## Na2InH5 [P4/mmm]
PBEsol results
theoretical smallest direct gap: 0.543 eV

## C10H6Cl2N2S2 [P-1], at 1 GPa
GW (G₀W₀@r2SCAN) results
theoretical smallest direct gap: 4.258 eV

## β-gallium monoselenide [P6_3/mmc], +1% uniaxial strain parallel to [11-20]
r2SCAN-L results
theoretical smallest direct gap: 1.265 eV
observed: unstrained GaSe (P63/mmc): smallest direct gap = 1.97 eV (powder, diffuse reflectance)

## phosphonium bromide [P4/nmm]
HSE06+D3 results
theoretical smallest direct gap: 5.471 eV
hole mass (harmonic mean over directions): 2.173 m_e

## Rb2GeClBr5 [I4mm]
HSE06 results
theoretical smallest direct gap: 2.127 eV

## C2H6N10O2 [P-1], at 3 GPa
GW (G₀W₀@HSE06) results
theoretical smallest direct gap: 5.985 eV

## Ba2OsN2 [I4/mmm]
PBEsol results
remark: doubtful: the gap is so narrow that the bands may be crossed or inverted
theoretical smallest direct gap: 0.076 eV

## KRbSe2O8F2 [P1], -1% biaxial strain in the (010) plane
HSE06 results
theoretical smallest direct gap: 5.708 eV

## Ga4Al3As7 [R3], pressure: 4 GPa
PBEsol results
theoretical smallest direct gap: 1.441 eV

## Ga2Se2Te [I4_1md], -1% isotropic strain within the (100) plane
DD-PBE0 results
theoretical smallest direct gap: 2.604 eV

## C4H6N2S2Sn [Pmmn]
revM11 results
theoretical smallest direct gap: 10.41 eV

## Cd3Zn5Te8 [R3m], at 1.5 GPa
r2SCAN results
theoretical smallest direct gap: 1.348 eV

## MgIn2Se4 [P-42m]
MS-B86bl results
theoretical smallest direct gap: 1.454 eV

## LiLuNiPb [F-43m], +1.5% isotropic strain within the (001) plane
PBEsol results
theoretical smallest direct gap: 0.829 eV

## Al3PSeS2 [Cm]
r2SCAN+rVV10 results
theoretical smallest direct gap: 2.152 eV

## pseudowollastonite-type strontium metasilicate, +2.4% uniaxial strain parallel to [010]
HSE06 results
theoretical smallest direct gap: 6.430 eV

## Pb3Ge3S2Se4 [P-3m1]
HSE06 results
theoretical smallest direct gap: 0.429 eV

## BaSrYVO6 [I-4], lattice fixed to that of BaSrYTaO6
DD-PBE0 results
theoretical smallest direct gap: 2.858 eV

## Ca2Lu2O5 [P4/mmm]
HISS+SOC results
theoretical smallest direct gap: 4.062 eV

## Pb2Zn5S4Se3 [R3m]
HSE06 results
theoretical smallest direct gap: 1.732 eV

## PdS2Br6 [P-1], pressure: 8 GPa
GLLB-SC results
theoretical smallest direct gap: 1.221 eV

## Cd4STe3 [P-43m], lattice fixed to that of Hg4STe3
PBE0 results
theoretical smallest direct gap: 1.948 eV

## C12H4Cl4S4 [P21/c], at 1 GPa
HSE06+D3(BJ) results
theoretical smallest direct gap: 3.210 eV

## Zn3CdGa2N2O4 [P1], +1.5% uniaxial strain parallel to [100]
vdW-DF2 results
theoretical smallest direct gap: 0.900 eV